{"compound": "TiTaCSn", "space_group": "P3m1", "method": "SevenNet-l3i5 (machine-learned potential)", "remark": "without LO-TO splitting", "highest-frequency Γ mode without LO–TO splitting [cm^-1]": 704}
{"compound": "cubic lanthanum hexaboride (LaB6)", "space_group": "#221", "system": "7.5 GPa", "method": "DFT-PBEsol", "remark": "without LO-TO splitting", "highest-frequency Γ mode without LO–TO splitting [cm^-1]": 1364, "experiment": "LaB6 (Pm-3m) at ambient pressure: highest zone-centre phonon 1256 cm⁻¹ (single crystal, A1g mode, highest of the Raman-active modes, Raman scattering)"}
{"compound": "Ga5P2Bi3", "space_group": "Imm2", "method": "PET-OMAD-S (machine-learned potential)", "remark": "without LO-TO splitting", "highest-frequency Γ mode without LO–TO splitting [cm^-1]": 328}
{"compound": "w-aluminum nitride", "system": "12 GPa", "method": "DFT-PBE", "remark": "without LO-TO splitting", "highest-frequency Γ mode without LO–TO splitting [cm^-1]": 753, "experiment": "AlN (F-43m): highest zone-centre phonon 646 cm⁻¹ (film, infrared spectroscopic ellipsometry)"}
{"compound": "hexagonal In2 S1 Se1", "space_group": "#187", "method": "PET-OMAD-S+D3(BJ) (machine-learned potential)", "remark": "without LO-TO splitting", "highest-frequency Γ mode without LO–TO splitting [cm^-1]": 283}
{"compound": "alpha-aluminum hydride", "system": "-1.5% equibiaxial strain in (10-10)", "method": "DFT-PBEsol", "remark": "without LO-TO splitting", "highest-frequency Γ mode without LO–TO splitting [cm^-1]": 1954}
{"compound": "rhombohedral Mo1 Re3 S4 Te4", "space_group": "#160", "method": "PET-MAD-S 1.6 (machine-learned potential)", "remark": "without LO-TO splitting", "highest-frequency Γ mode without LO–TO splitting [cm^-1]": 391}
{"compound": "InGaP2", "space_group": "Pmn21", "system": "-0.75% biaxial strain in the (001) plane", "method": "DFT-PBE", "remark": "without LO-TO splitting", "highest-frequency Γ mode without LO–TO splitting [cm^-1]": 355, "experiment": "unstrained InGaP2 (alloy, F-43m): highest zone-centre phonon 372 cm⁻¹ (infrared transmission)"}
{"compound": "monoclinic Hf1 O8 V2 W1", "space_group": "#3", "method": "PET-OMat-S (machine-learned potential)", "remark": "without LO-TO splitting", "highest-frequency Γ mode without LO–TO splitting [cm^-1]": 854}
{"compound": "rhombohedral As2 Sn2 Sr1", "space_group": "#166", "system": "-0.8% equibiaxial strain in (0001)", "method": "MACE-MPA-0 (machine-learned potential)", "remark": "without LO-TO splitting", "highest-frequency Γ mode without LO–TO splitting [cm^-1]": 179}
{"compound": "SnGeSe4", "space_group": "Cmmm", "method": "MACE-MPA-0 (machine-learned potential)", "remark": "without LO-TO splitting", "highest-frequency Γ mode without LO–TO splitting [cm^-1]": 161}
{"compound": "rhombohedral yttrium orthoaluminate (YAlO3)", "space_group": "#167", "method": "DFT-r2SCAN", "remark": "without LO-TO splitting", "highest-frequency Γ mode without LO–TO splitting [cm^-1]": 783}
{"compound": "hexagonal C2 Ta3", "space_group": "#194", "method": "MACE-MPA-0 (machine-learned potential)", "remark": "without LO-TO splitting", "highest-frequency Γ mode without LO–TO splitting [cm^-1]": 606}
{"compound": "cubic manganese telluride (MnTe)", "space_group": "#225", "method": "DFT-PBE", "remark": "without LO-TO splitting", "highest-frequency Γ mode without LO–TO splitting [cm^-1]": 140, "experiment": "MnTe (F-43m): highest zone-centre phonon 190 cm⁻¹ (film, 17 K, Raman scattering)"}
{"compound": "trigonal Al1 La1 O6 Y2", "space_group": "#156", "method": "SevenNet-l3i5 (machine-learned potential)", "remark": "without LO-TO splitting", "highest-frequency Γ mode without LO–TO splitting [cm^-1]": 655}
{"compound": "wurtzite InN", "space_group": "P63mc", "method": "PET-OMat-S (machine-learned potential)", "remark": "without LO-TO splitting", "highest-frequency Γ mode without LO–TO splitting [cm^-1]": 537, "experiment": "InN (F-43m): highest zone-centre phonon 457 cm⁻¹ (film, Raman scattering)"}
{"compound": "orthorhombic As3 Ga1 In2", "space_group": "#44", "method": "DFT-PBE", "remark": "without LO-TO splitting", "highest-frequency Γ mode without LO–TO splitting [cm^-1]": 239}
{"compound": "B1 lead selenide", "method": "DFT-PBE", "remark": "without LO-TO splitting", "highest-frequency Γ mode without LO–TO splitting [cm^-1]": 33, "experiment": "zone-centre TO phonon 5.4 meV (far-infrared reflection)"}
{"compound": "tetragonal Co2 Ir1 Ta1", "space_group": "#123", "method": "r2SCAN+rVV10", "remark": "without LO-TO splitting", "highest-frequency Γ mode without LO–TO splitting [cm^-1]": 252}
{"compound": "Sr2ZrSnO6", "space_group": "I4/m", "method": "MACE-MPA-0 (machine-learned potential)", "remark": "without LO-TO splitting", "highest-frequency Γ mode without LO–TO splitting [cm^-1]": 728}
{"compound": "orthorhombic Ge1 O4 Si1", "space_group": "#65", "system": "+1.12% shear, axes [001] and [100]", "method": "rigid-ion Morse (force field)", "remark": "without LO-TO splitting", "highest-frequency Γ mode without LO–TO splitting [cm^-1]": 1003}
{"compound": "Mo2Se3Te", "space_group": "P3m1", "system": "+1.5% uniaxial strain along [0001]", "method": "PBE+D3(BJ)", "remark": "without LO-TO splitting", "highest-frequency Γ mode without LO–TO splitting [cm^-1]": 342}
{"compound": "hcp rhodium", "space_group": "#194", "system": "6 GPa", "method": "DFT (LDA)", "remark": "without LO-TO splitting", "highest-frequency Γ mode without LO–TO splitting [cm^-1]": 271}
{"compound": "rhombohedral Al1 Ga1 P1 Sb1", "space_group": "#160", "method": "DFT-PBE", "remark": "without LO-TO splitting", "highest-frequency Γ mode without LO–TO splitting [cm^-1]": 364}